hybrid DFT (HSE06) run on TiCr2Te2S4 (No. 8) finished: maximum atom-resolved spin moment = 2.974 μB
r2SCAN+rVV10 run on HMnOCl (No. 36) finished: maximum atom-resolved spin moment = 4.380 μB
hybrid DFT (HSE06) run on CmO2 (Fm-3m) finished: maximum atom-resolved spin moment = 6.031 μB
hybrid DFT (HSE06) run on AgC2N3 (Pnma), Mo substituting for Ag, 1 in 8 (remark: doubtful: differences from other cells or methods may come from unequal k-meshes, smearings or other settings) finished: maximum atom-resolved spin moment = 2.520 μB
DFT (LDA) run on K2NiPbN6O12 (No. 202) finished: maximum atom-resolved spin moment = 1.287 μB
PBEsol+U run on dicalcium manganate (Ca2MnO4) (No. 55), (010) surface plane, film thickness 4.6 Å finished: maximum atom-resolved spin moment = 3.215 μB
vdW-DF2 run on InNiO3 (No. 161), point defect Co_Ni, substitution level 1/8 finished: maximum atom-resolved spin moment = 0.890 μB
hybrid DFT (HSE06) run on Mn3FeSn2F12 (C2) finished: maximum atom-resolved spin moment = 4.443 μB
r2SCAN+rVV10 run on BaCuMnSe3 (Cmcm), (110) surface, 3.8 Å film finished: maximum atom-resolved spin moment = 4.103 μB
PBEsol+SOC run on FrCrSe2 (No. 160) finished: maximum atom-resolved spin moment = 3.063 μB, largest magnitude of the atomic orbital moment μL = 0.002 μB
DFT (PBEsol) run on NaMnCl3 (R-3) finished: maximum atom-resolved spin moment = 4.426 μB, magnetocrystalline anisotropy energy (positive for an easy axis) = 0.004 meV atom⁻¹, Ku = 0.027 MJ/m³, orbital magnetic moment of the most magnetic element = 0.003 μB
EV93 run on nickel orthosilicate (Ni2SiO4) (No. 227) finished: maximum atom-resolved spin moment = 1.607 μB; vs experimental value: Ni2SiO4 (Pnma): ordered moment 2.08 μB (for Ni, the larger of two sites' moments, at 2 K, by neutron diffraction, on a powder)
hybrid DFT (HSE06) run on K2IrO4 (No. 12) (remark: doubtful: differences from other cells or methods may come from unequal k-meshes, smearings or other settings) finished: maximum atom-resolved spin moment = 0.435 μB
DFT (r2SCAN) run on CaPbTi2O6 (No. 38), neutral point defect Ti_i, calculated in a cell of 40 atoms finished: maximum atom-resolved spin moment = 0.751 μB
DFT (r2SCAN) run on Cd2Mn3O8 (C2/m) (remark: not the ground state) finished: maximum atom-resolved spin moment = 2.687 μB
DFT (r2SCAN) run on 2H-niobium diselenide (No. 194), point defect Cr_Nb, substitution level 1/8 finished: maximum atom-resolved spin moment = 2.717 μB
DFT (r2SCAN) run on PdCo2Ta4Se12, atomically thin sheet finished: maximum atom-resolved spin moment = 0.039 μB
r2SCAN+rVV10 run on LiFeAl2O6 (No. 12), (010) surface plane, film thickness 12.6 Å (remark: not the ground state) finished: maximum atom-resolved spin moment = 2.544 μB
DFT (r2SCAN) run on CoPt7 (No. 225) finished: maximum atom-resolved spin moment = 2.369 μB
r2SCAN+rVV10 run on ilmenite NiTiO3 (R-3) (remark: not the ground state) finished: maximum atom-resolved spin moment = 1.659 μB; vs experimental value: ordered moment 2.25 μB (powder, for Ni, neutron diffraction)
DFT (r2SCAN) run on Rb2IrO2F4 (No. 12) finished: maximum atom-resolved spin moment = 0.358 μB
PBEsol+SOC run on caesium hexachloroosmate (Cs2OsCl6) (No. 225) finished: maximum atom-resolved spin moment = 1.050 μB, largest magnitude of the atomic orbital moment μL = 0.356 μB
rVV10 run on NpOI (No. 129), atomically thin sheet, 1L finished: maximum atom-resolved spin moment = 3.312 μB
vdW-DF2 run on Tl2ReBr6 (No. 12) (remark: not the ground state) finished: maximum atom-resolved spin moment = 2.247 μB
MVS run on LaHCl2 (P63/mmc), neutral La vacancy, 32-atom cell (remark: doubtful: differences from other cells or methods may come from unequal k-meshes, smearings or other settings) finished: maximum atom-resolved spin moment = 0.265 μB
DFT (r2SCAN) run on CaInVF6 (No. 149) finished: maximum atom-resolved spin moment = 1.853 μB
DFT (LDA) run on PuMn2Si2 (No. 139), (100) surface plane, film thickness 3.8 Å (remark: doubtful: the result may have an error that comes from the set-up or the analysis) finished: maximum atom-resolved spin moment = 1.778 μB
DFT (r2SCAN) run on V2Si2O7 (No. 12) finished: maximum atom-resolved spin moment = 1.690 μB
TASK run on Mg3MnO4 (No. 65) finished: maximum atom-resolved spin moment = 4.573 μB
hybrid DFT (HSE06) run on AgNi2GaF8 (No. 65), (010) surface plane, film thickness 10.1 Å finished: maximum atom-resolved spin moment = 1.802 μB
hybrid DFT (HSE06) run on ZrVS4 (No. 7), (010) surface plane, film thickness 6.0 Å finished: maximum atom-resolved spin moment = 1.163 μB
DFT (r2SCAN) run on monoclinic La2MnNiO6, (010) surface plane, film thickness 5.4 Å finished: maximum atom-resolved spin moment = 2.636 μB